Computed values

| Formula | Symmetry | Case | Method | Remark | Result | expt. |
|---|---|---|---|---|---|---|
| NbPtS4 | P2/m, monoclinic | - | DFT-PBE | doubtful: it includes the strain energy of another functional's geometry | E_f -0.56 eV atom⁻¹ | - |
| HgZn2SeTe2 | P3m1 | +1.5% biaxial strain in the (10-10) plane | DFT-PBEsol | without LO-TO splitting | ω_max(Γ) 207 1/cm | - |
| PbZnBiCl | P-6m2, hexagonal | - | rev-vdW-DF2 | - | ρ 7.680 g/cm³; average nearest-neighbour interatomic distance 2.877 Å; a-axis length 3.524 Å; lattice constant c 20.79 Å; average distance from the Cl site to its 3 nearest neighbors 2.454 Å | - |
| ZnS3 | Pmm2, orthorhombic | lattice parameters set to MgS3 values | DFT-PBEsol | doubtful: the k-mesh, or the interpolation on it, may be too coarse | average nearest-neighbour interatomic distance 2.342 Å; average distance from the Zn site to its 6 nearest neighbors 2.708 Å | - |
| VTiSi2 | Pmmm | - | DFT-PBEsol | doubtful: it includes the strain energy of another functional's geometry | E_f -0.48 eV atom⁻¹ | - |
| Mg2PBr | R-3m, rhombohedral | - | MACE-MPA-0 (machine-learned potential) | - | incompressibility 49 GPa | - |
| WSSe | Cm, monoclinic | - | HSE06@PBE | - | calculated electronic band gap 1.34 eV | WSSe (P3m1): optical gap 1.84 eV (film, 1 layer, photoluminescence band centre) |
| SrCaRu2O6 | Amm2 | - | DFT-PBE | - | E_f -1.76 eV atom⁻¹ | - |
| Na3AlCSe | Ima2, orthorhombic | biaxially strained by +1% in the (001) plane | HSE06@PBE | - | calculated direct gap Eg,dir 1.645 eV | - |
| WO2 | P21/c, monoclinic | - | DFT-PBE | - | ρ 11.73 g/cm³; average nearest-neighbour interatomic distance 2.038 Å; a-axis length 4.844 Å; b 4.558 Å; lattice constant c 5.744 Å; interaxial angle β in the conventional cell 105.5 degrees | density 10.82 g/cm³ (monoclinic, X-ray density), a = 4.86, c = 2.77 Å (distorted rutile, rutile-type subcell of distorted form, on the paper's own axes) |
| SnSiO4 | I-4, tetragonal | - | DFT-PBEsol | - | mean atomic volume 17.9 Å3/atom | - |
| AgCu3OS | R3m, rhombohedral | - | DFT-PBE | - | CBM effective mass 0.71 mₑ | - |